{"formula": "trigonal EuAl2C2", "sg": "P-3m1", "xc": "DFT (PBE)", "largest local moment [μB]": 6.58, "magnetic polarization J [T]": 1.18, "spin polarization ratio at the Fermi energy (absolute value) [%]": 83, "magnetic energy difference ΔE = E_other − EFM (lowest-energy other order) [meV per magnetic atom]": 9}
{"formula": "ReAlSi", "sg": "Fdd2", "xc": "DFT (PBE)", "E_f [eV per atom]": -0.39}
{"formula": "orthorhombic WP2", "xc": "DFT (r2SCAN)", "E_f [eV per atom]": -0.41}
{"formula": "orthorhombic RbBiO3", "sg": "Cmmm", "xc": "r²SCAN+rVV10", "E_f [eV per atom]": -1.27}
{"formula": "LiMn3Co3P4", "sg": "P-6m2", "xc": "DFT-LDA", "remark": "the magnetic order is undecided", "largest local moment [μB]": 0.91, "magnetic polarization J [T]": 0.06, "spin polarization ratio at the Fermi energy (absolute value) [%]": 1, "magnetic energy difference ΔE = E_other − EFM (lowest-energy other order) [meV per magnetic atom]": -15}
{"formula": "orthorhombic TcN", "sg": "Imm2", "xc": "DFT (r2SCAN)", "magnetization M [μ_B/atom]": 0.00}
{"formula": "AgCrSe2", "sg": "Fd-3m", "xc": "DFT (PBE)", "magnetization M [μ_B/atom]": 0.75, "experiment": "AgCrSe2 (hexagonal delafossite-type, polar R3m): saturation moment per atom 0.7 μB (single crystal, in a saturating field, pulsed-field magnetization)"}
{"formula": "orthorhombic Sc6Co2In", "sg": "Immm", "xc": "DFT (r2SCAN)", "D_calc [g/cm³]": 4.56, "E_hull (compound itself excluded from the hull) [meV/atom]": 18, "cohesive energy [eV per atom]": 4.28, "total density of states (TDOS) at EF [per eV per atom]": 0.75}
{"formula": "B2 FeCo", "sg": "Pm-3m", "case": "double counting: fixed, kelvin: 600", "xc": "PBEsol+DMFT at 600 K with a fixed double counting, paramagnetic", "DMFT spectral gap in the paramagnetic state [eV]": 0.0, "largest screened local moment along one axis from paramagnetic DMFT [μB]": 2.4, "largest single-axis instantaneous local moment from dynamical mean-field theory [μB]": 2.67, "experiment": "FeCo (phase not stated): band gap 0 eV (metallic, no gap)"}
{"formula": "Lu2Zr2BS3", "sg": "P-3m1", "xc": "DFT (PBE)", "D_calc [g/cm³]": 7.35, "E_hull (compound itself excluded from the hull) [meV/atom]": 1, "cohesive energy [eV per atom]": 6.04, "total density of states (TDOS) at EF [per eV per atom]": 0.35}
{"formula": "rhombohedral Cs3TlF6", "sg": "R-3", "xc": "G0W0 with spin-orbit coupling", "calculated bandgap energy [eV]": 7.22}
{"formula": "Cu2NbPN4", "sg": "Pc", "xc": "r²SCAN+rVV10", "magnetization M [μ_B/atom]": 0.00}
{"formula": "chalcopyrite CdSiAs2", "sg": "I-42d", "xc": "r²SCAN+rVV10", "magnetization M [μ_B/atom]": 0.00}
{"formula": "Na2BiRuO6", "sg": "R-3", "xc": "DFT (r2SCAN)", "E_f [eV per atom]": -1.32}
{"formula": "NdMg5Pt3", "sg": "Amm2", "xc": "DFT (r2SCAN)", "mean atomic volume [Å^3/atom]": 19.7}
{"formula": "tetragonal LiBaTeF", "sg": "P4/nmm", "xc": "hybrid DFT (HSE06)", "mean atomic volume [Å^3/atom]": 24.7}
{"formula": "α-NaVO3", "xc": "DFT (r2SCAN)", "E_f [eV per atom]": -2.50, "experiment": "formation enthalpy -1148 kJ/mol (298 K, Barin's thermochemical tables)"}
{"formula": "trigonal Li2YbO2", "sg": "P-3m1", "xc": "DFT (r2SCAN)", "D_calc [g/cm³]": 6.91, "E_hull (compound itself excluded from the hull) [meV/atom]": 66, "cohesive energy [eV per atom]": 4.57}
{"formula": "Cu2CoMnS4", "sg": "P-421m", "xc": "DFT (r2SCAN)", "largest local moment [μB]": 3.71, "magnetic polarization J [T]": 0.00, "spin polarization ratio at the Fermi energy (absolute value) [%]": 0.0}
{"formula": "hexagonal Sr5AuBi3", "sg": "P6_3/mcm", "xc": "DFT (r2SCAN)", "calculated bandgap energy [eV]": 0.00}
{"formula": "trigonal KGaMo2O8", "sg": "P-3m1", "xc": "DFT (r2SCAN)", "elastic shear modulus [GPa]": 26, "E [GPa]": 65}
{"formula": "tetragonal LiBrO4", "sg": "I-4", "xc": "DFT (r2SCAN)", "D_calc [g/cm³]": 2.48, "cohesive energy [eV per atom]": 2.71}
{"formula": "orthorhombic LaCrS3", "sg": "Pnma", "xc": "DFT (r2SCAN)", "largest local moment [μB]": 2.72, "magnetic polarization J [T]": 0.00, "magnetic energy difference ΔE = E_other − EFM (lowest-energy other order) [meV per magnetic atom]": -3.9}
{"formula": "tetragonal K2TiP2", "sg": "P-4m2", "xc": "DFT (r2SCAN)", "mean atomic volume [Å^3/atom]": 26.2}